DFT results

Compound; Symmetry; System; Theory; Remark; Result; measured
NaSi2N3; Cmc21, no. 36; -1.6% uniaxial strain parallel to [010]; PBEsol; -; εs 8.4; -
MoTe2; -; sheet; PBEsol; -; calculated bandgap energy 1.21 eV; -
t-zirconia; -; -; AM05; -; calculated bandgap energy 4.00 eV; band gap = 5.8 eV (tetragonal)
Li3SbO4; Pmn21; on the lattice of Li3AsO4; PBEsol; -; "mean NN distance 1.878 Å; mean Sb-site bond distance (CN = 4) 1.884 Å"; -
In3AsSb2; P3m1, no. 156; -; BLYP+D3; -; cell volume per atom 34.7 Å3/atom; -
In7PAs3Sb3; Imm2, no. 44; -; PBE; -; cell volume per atom 32.0 Å3/atom; -
Ca-Zn-Cu compound CaZn4Cu; Cmmm, no. 65; +1.5% biaxial (001) strain at constant perpendicular cell length; PET-MAD-S 1.6 (machine-learned potential); -; "strain energy per atom 3.462 meV atom⁻¹; mean in-plane normal stress in the tension-positive convention 2.163 GPa"; -
Co2NiPt2CuAl6; Pmm2, no. 25; -; PBEsol; -; "unit-cell edge length a 3.103 Å; lattice parameter b 4.048 Å; cell length c 12.11 Å; density 8.649 g cm⁻³; mean NN distance 2.501 Å"; -
titanium iridium silicide Ti3IrSi4; Pm, no. 6; -0.5% (001) biaxial strain; PBE; -; cell volume per atom 14.6 Å3/atom; -
In2PAs; R3m; -; PBEsol; -; lowest q = 0 optical phonon frequency ν_opt (minus sign if imaginary) 46.93 1/cm; -
FeSi-type ruthenium monosilicide; -; -; TPSS; -; calculated smallest direct gap 0.360 eV; band gap = 0.26 eV (electrical transport)
silver bismuthate (AgBiO3); R-3, no. 148; -1.6% (0001) biaxial strain; PBE; doubtful; near-Fermi-level density of states (DOS, window half-width ≈ 0.2 eV) 0.212 states/eV per atom; -
Y-Pd-Sn compound YPdSn; F-43m, no. 216; -; LDA; -; "elastic stiffness c44 23.68 GPa; VRH Poisson's ratio 0.363; longitudinal sound velocity vl (polycrystalline) 4.287 km/s; aggregate shear-wave velocity VS 1.988 km/s; Debye temperature ΘD from the average sound velocity 235.2 K"; -
hafnium tantalum molybdenum carbide HfTa2Mo2C5; C2/m, no. 12; shear strain of +4.5% between the [100] and [010] directions; MACE-MPA-0 (machine-learned potential); -; "strain energy per atom 16.55 meV atom⁻¹; shearing stress (τ) 10.45 GPa"; -
sodium hexafluoroarsenate (NaAsF6); Fm-3m, no. 225; -; GLLB-SC; -; average electron effective mass 1.45 mₑ; -
double perovskite LiSr2ReO6; Fm-3m, no. 225; -; MACE-MPA-0 (machine-learned potential); -; cell volume per atom 12.5 Å3/atom; -
W-Co-Ni compound W4CoNi; R-3m, no. 166; -; PET-OMat-S (machine-learned potential); without LO-TO splitting; highest phonon wavenumber at q = 0 (without LO–TO splitting) 227 1/cm; -
lanthanum yttrium oxide (LaYO3); P3m1, no. 156; -0.75% uniaxial strain parallel to [1-100]; PBE; doubtful; harmonic mean of the directional hole effective masses 1.174 mₑ; -
ordered Cd0.5Zn0.5S; P3m1, no. 156; +4.5% (11-20) biaxial strain; GLLB-SC; -; calculated smallest direct gap 2.049 eV; -
zirconium nitride Zr3N2; R-3c, no. 167; -1.5% (10-10) biaxial strain; r²SCAN; -; "cell length c 15.47 Å; density 7.063 g cm⁻³; mean NN distance 2.234 Å; distance from zirconium to the closest atom in its first coordination shell 2.228 Å; maximum first-shell Zr–neighbour separation r_max 2.307 Å"; -
In7P6As; Imm2; -0.5% uniaxial strain along [001]; LDA; doubtful: the gap is so narrow that the bands may be crossed or inverted; calculated smallest direct gap 0.018 eV; -
barium titanium tin oxide Ba2TiSnO6; Pmm2, no. 25; +1.6% uniaxial strain parallel to [001]; rigid-ion Morse (force field); doubtful; cell volume per atom 13.5 Å3/atom; -
MnFe2Ni3; P4/mmm; +0.5% biaxial strain in the (001) plane; PBEsol; -; "unit-cell edge length a 2.465 Å; cell length c 10.65 Å; density 8.795 g cm⁻³; mean NN distance 2.465 Å; distance from iron to the closest atom in its first coordination shell 2.465 Å; maximum first-shell Fe–neighbour separation r_max 2.507 Å"; -
Hf3S2Se3Te; P3m1, no. 156; +2.4% biaxial (0001) strain at constant perpendicular cell length; rev-vdW-DF2; -; "near-Fermi-level density of states (DOS, window half-width ≈ 0.2 eV) 0.102 states/eV per atom; strain energy per atom 11.31 meV atom⁻¹; mean in-plane normal stress in the tension-positive convention 3.096 GPa"; -